DFT results

Within r²SCAN, BaLa2Se3 (space group P-3m1) (+2.4% shear strain between [11-20] and [0001]) (remark: without LO-TO splitting) is found to have a top zone-centre optical mode of 184 cm^-1.
AlBN₂ (space group R3m) was studied in r²SCAN (remark: doubtful), where its c-axis component of the lattice thermal conductivity tensor at 300 K equals 34.35 W/m-K.
HfSn2GeO8 (space group C2/m) was studied in PBEsol, where its B0 equals 206 GPa.
Hf₂N₂VZr (space group Pm) (on the lattice of Hf2TiVN2) was studied in r²SCAN, where its electron-phonon coupling parameter equals 0.327 and its conduction-electron mean free path at 300 K equals 5.562 nm.
Within PBEsol, HfO₃Sn (space group R3m) is found to have a formation energy of -2.56 eV atom⁻¹.
BaCuLaO₄ (space group I4mm) (+2% biaxial strain in the (001) plane) was studied in MACE-MPA-0 (machine-learned potential) (remark: without LO-TO splitting), where its top zone-centre optical mode equals 488 cm^-1.
Within PBEsol, ScCuOTe (space group P4/nmm) is found to have a formation energy of -1.73 eV atom⁻¹.
AlPS4 (space group I-4) (+1% biaxial strain in the (001) plane) was studied in HSE06, where its calculated minimum direct band gap equals 3.820 eV.
Mg2NiAu (space group Fm-3m) was studied in HSE06, where its density of states N(E) averaged over approximately EF ± 0.2 eV equals 0.314 states/eV per atom and its mean Fermi velocity ⟨vF⟩ equals 10.97 10⁵ m/s.
Within r²SCAN+D3(BJ), F (space group R-3m) (remark: without LO-TO splitting) is found to have a top zone-centre optical mode of 1036 cm^-1.
Within HSE06, ordered Cd₀.₂₅Hg₀.₇₅S (space group R3m) (at 0.5 GPa) is found to have an atomic volume of 25.7 Å³/atom.
Within AM05, HgKRbTe (space group F-43m) is found to have a C44 of 13.97 GPa, a Poisson's ratio from the Hill-averaged bulk and shear moduli of 0.257, a longitudinal sound velocity vl (polycrystalline) of 2.480 km s⁻¹, a S-wave velocity of the polycrystalline material of 1.418 km s⁻¹ and a Debye temperature (elastic) of 141.5 K.
Within optB88-vdW, platinum ditelluride (PtTe₂) (space group P-3m1) is found to have a density of states N(E) averaged over approximately EF ± 0.2 eV of 0.437 states/eV per atom and a mean Fermi velocity ⟨vF⟩ of 5.418 10⁵ m/s.
Within SevenNet-0 (machine-learned potential), ordered MgS₀.₈Te₀.₂ (space group I-4m2) is found to have a Voigt–Reuss–Hill shear modulus of 16.37 GPa, a Young's modulus E in the Hill approximation of 43.84 GPa, a C11 of 73.81 GPa, a C12 of 24.60 GPa, a C13 of 37.67 GPa and a C33 of 61.08 GPa.
Within HSE12s, Y3Al (space group Pm-3m) is found to have a density of states N(E) averaged over approximately EF ± 0.2 eV of 0.988 states/eV per atom and a mean Fermi velocity ⟨vF⟩ of 3.936 10⁵ m/s.
Within PBEsol, Cu₂Sr (space group I4₁/amd) is found to have an atomic volume of 21.3 Å³/atom.
AgAlGeO4 (space group I-4) was studied in r²SCAN (remark: doubtful: two programs disagree under PBEsol), where its phonon thermal conductivity perpendicular to the c-axis at 300 K equals 2.883 W/m-K.
Within PBEsol, monoclinic Cu₂S₃Si (+3.6% uniaxial strain along [001]) is found to have a frequency of the lowest Γ-point optical mode (negative values denote imaginary frequencies) of 72.70 cm^-1.
Within r²SCAN, 4Ha-tantalum diselenide (-1% biaxial strain in the (0001) plane) is found to have a density of states N(E) averaged over approximately EF ± 0.4 eV of 0.624 states/eV per atom.
Within PBEsol, AsPPdRb₂ (space group P2₁/m) (-1.2% biaxial strain in the (001) plane) (remark: without LO-TO splitting) is found to have a top zone-centre optical mode of 401 cm^-1.
LuAP (LuAlO₃) (space group R32) was studied in PET-OMAD-S (machine-learned potential), where its atomic volume equals 10.9 Å³/atom.
B₆NP₅ (space group P-62m) was studied in r²SCAN+rVV10, where its crystallographic density Dx equals 2.015 g/cc, its mean nearest-neighbour distance equals 1.719 Å, its a-axis lattice constant equals 5.361 Å, its c-axis length equals 7.739 Å, its average distance from N to its 3 nearest neighbors equals 1.503 Å and its average distance from P to its 3 nearest neighbors equals 1.850 Å.
Within r²SCAN, ordered Sn₀.₅Ge₀.₅Se₂ (space group I-4) is found to have a formation energy of -0.35 eV atom⁻¹.
Te3SeO8 (space group Pm) was studied in r²SCAN+D3(BJ), where its atomic volume equals 15.1 Å³/atom. Measurements on Te3SeO8 (P-1) find a volume of 14.64 Å³/atom (diffraction).